Computed values

- PbZn3TeS3 (Pm): DFT (LDA) harmonic average of the effective mass of holes over crystal directions 1.090 m_e
- TaRhPt (P6$_3$/mmc): DFT-PBEsol bulk modulus K 272 GPa
- ScZnAlO$_4$ (R3m), +2.4% uniaxial strain along [0001], other dimensions held: HSE06+BSE E$_b$ (lowest direct exciton) 0.479 eV, energy of the lowest optically active exciton 4.380 eV, BSE refractive index at 589 nm 2.011
- Ba$_2$IrZnN (P4/mmm): rev-vdW-DF2 min. optical phonon freq. at Γ (imag. as negative) 20.42 cm^-1
- Al$_3$P$_2$As (I$\bar{4}$m2): DFT-PBEsol harmonic average of the effective mass of holes over crystal directions 0.303 m_e, polycrystalline shear modulus in the Voigt-Reuss-Hill approximation 43.80 GPa, aggregate Young's modulus Y (VRH) 111.5 GPa, C$_{11}$ 149.4 GPa, C$_{12}$ 34.81 GPa
- Hf3Al4B2 (R32): DFT-HSE06 theoretical band gap 0.0 eV
- BaS (P6$_3$/mmc): DFT-r2SCAN heat of formation -2.4 eV atom⁻¹ [observed: BaS (Fm-3m): formation enthalpy -111.2 kcal/mol (291 K)]
- Mg$_4$ZnSe$_5$ (R3m), on the lattice of Mg4ZnS5: DFT-HSE06 average nearest-neighbour interatomic distance 2.422 Å, ⟨d⟩ from the Se site to its 4 NNs 2.432 Å
- ZnAl$_3$ (Cmmm): MACE-MPA-0 (machine-learned potential) polycrystalline shear modulus in the Voigt-Reuss-Hill approximation 19.96 GPa, aggregate Young's modulus Y (VRH) 54.91 GPa, Poisson's ratio (Voigt–Reuss–Hill average) 0.375, longitudinal acoustic velocity (polycrystalline average) 5.174 km s⁻¹, transverse sound velocity v$_t$ of the polycrystalline aggregate 2.311 km s⁻¹, θ$_D$^el 306.5 K
- VPdS$_2$ (P$\bar{6}$m2): DFT-PBEsol (remark: without LO-TO splitting) highest optical phonon frequency at Γ 542 cm^-1
- Zr$_2$PdNi$_3$Al$_2$ (P3m1): DFT-PBEsol heat of formation -0.7 eV atom⁻¹
- Ti6PtSn2 (P-62m): MACE-MPA-0 (machine-learned potential) C$_{44}$ 64.79 GPa, Poisson's ratio (Voigt–Reuss–Hill average) 0.351, longitudinal acoustic velocity (polycrystalline average) 4.914 km s⁻¹, transverse sound velocity v$_t$ of the polycrystalline aggregate 2.356 km s⁻¹, θ$_D$^el 300.7 K
- Cu3N (Pm-3m): MS2 atomic volume 14 Å3/atom [observed: volume 13.87 Å³/atom (diffraction)]
- CdAlSbS (R3m): DFT-PBEsol (remark: doubtful) isotropic average of the lattice thermal conductivity tensor at 300 K 8.889 W m⁻¹ K⁻¹, lattice thermal conductivity perpendicular to the c axis at 300 K 9.535 W m⁻¹ K⁻¹, κ$_L$,c(300 K) 7.598 W m⁻¹ K⁻¹, directionally averaged lattice thermal conductivity at 300 K without isotope scattering 9.072 W m⁻¹ K⁻¹
- InNiSn (P4/nmm): DFT-PBEsol theoretical band gap 0.0 eV
- Al$_3$BSb$_4$ (Pmm2): SevenNet-0 (machine-learned potential) atomic volume 27 Å3/atom
- TiFeCoSi (F-43m), -0.75% biaxial strain in the (001) plane: DFT-r2SCAN min. optical phonon freq. at Γ (imag. as negative) 247.1 cm^-1
- VRh (P4/mmm): DFT (LDA) atomic volume 13 Å3/atom [observed: volume 13.58 Å³/atom (diffraction)]
- ScZr$_2$MgN (P4/mmm), +2.4% biaxial strain in the (001) plane, other dimensions held: PET-OMat-S (machine-learned potential) min. optical phonon freq. at Γ (imag. as negative) 165.9 cm^-1
- wolframite-type ScTaO$_4$ (P2/c), -3% uniaxial strain along [010]: PET-OMat-S (machine-learned potential) atomic volume 12 Å3/atom
- CsAuO$_2$ (Cmcm): DFT-r2SCAN Γ-point frequency of the computational cell's topmost phonon branch 600.2 cm^-1
- ScAgSe$_2$ (P2/m): PET-OMat-S (machine-learned potential) heat of formation -1.1 eV atom⁻¹
- Co$_2$RhAl$_3$ (P4/mmm): DFT-HSE06 magnetic moment per atom 0.2 μB per atom
- Y$_2$Pd$_4$SnSi$_3$ (Amm2): DFT-PBEsol atomic volume 18 Å3/atom